Computed values

When MgHgSn2As3P [P1, No. 1] is calculated with GGA-PBEsol, the formation energy is -0.1 eV per atom. When HgCd3Se3Te [P3m1, No. 156] is calculated with HSE06 (remark: without LO-TO splitting), the highest zone-center phonon is 187 cm⁻¹. When Cu3Y3SeS5 [P31m, No. 157] is calculated with GGA-PBEsol, the elastic constant C44 is -0.25 GPa. When Ca2MgAsSb [Cmc2_1, No. 36] is calculated with HISS+SOC, the computed smallest direct gap is 1.934 eV. When Y4O4I3Br [Cm, No. 8] is calculated with HSE06+D3(BJ), the electron effective mass is 1.04 electron masses. We ran PBEsol+DMFT on Sr2CrNbO6 [C2/m] (+3% uniaxial strain along [010], other dimensions held) (remark: not the ground state) and found that its largest lasting moment of a d shell in the paramagnet is 2.895 μB and its largest instantaneous moment of a d shell is 3.051 μB. When Li2PdIn [F-43m, No. 216] is calculated with HSE06, the computed band gap is 0.0 eV. When BaPt2 [Fd-3m] is calculated with OFR2, the volume is 21 Å³ per atom. We ran HSEsol on HfTiInAl [P4mm, No. 99] and found that its lowest optical phonon at the zone centre (negative if imaginary) is 97.81 cm⁻¹. When BaBi2O4 [R-3m, No. 166] is calculated with HSE06+D3, the computed band gap is 3.3 eV. We ran LDA on MnPt [Pmma] (remark: not the ground state; doubtful: it relaxed to a cell whose proportions differ from the given one's by over 8%) and found that its formation energy is -0.1 eV per atom. We ran GGA-PBEsol on NaZrO3 [C2/m] and found that its mean electronic relative permittivity is 3.875 and its long-wavelength refractive index (mean over directions) is 1.969. We ran GGA-PBEsol on Sc4La3BiO12 [P1, No. 1] (+2% (001) biaxial strain, out-of-plane dimension fixed) (remark: without LO-TO splitting) and found that its highest zone-center phonon is 651 cm⁻¹. We ran GGA-PBEsol on AlBN2 [P-4m2] and found that its computed band gap is 2.9 eV. When ordered YGa0.5Al0.5 [P4/mmm, No. 123] is calculated with LDA, the formation energy is -0.6 eV per atom. We ran WC on Si-III (pressure: 8 GPa) and found that its volume is 17 Å³ per atom. Experimentally, Si (Ia-3) at ambient pressure has a volume of 18.26 Å³/atom (diffraction). We ran optB86b-vdW on Li2BaSbP [I4mm, No. 107] (remark: doubtful: it includes the strain energy of another functional's geometry) and found that its formation energy is -0.8 eV per atom. We ran r2SCAN+D3(BJ) on Na2AgAsS4 [I-4] and found that its volume is 22 Å³ per atom. We ran rev-vdW-DF2 on SrAl2PtPb [Fmm2] and found that its volume is 24 Å³ per atom. We ran GGA-PBEsol on MgScCuAg3 [R3m] and found that its bulk modulus is 100 GPa. We ran HSE06 on InAu2ZnAl [P3m1] and found that its density of states within about 0.2 eV of the Fermi level is 0.221 states/eV per atom. We ran HSEsol on CdZnSnSe4 [I-4, No. 82] and found that its computed band gap is 1.7 eV. We ran r²SCAN on ZrMo2O8 [C2/c] (+1% uniaxial strain along [100]) and found that its longest distance from Mo to its first shell of neighbours is 2.061 Å and its mean transverse strain is -0.509 %. When TiAg5 [P-62m, No. 189] is calculated with WC, the density of states within about 0.2 eV of the Fermi level is 0.783 states/eV per atom.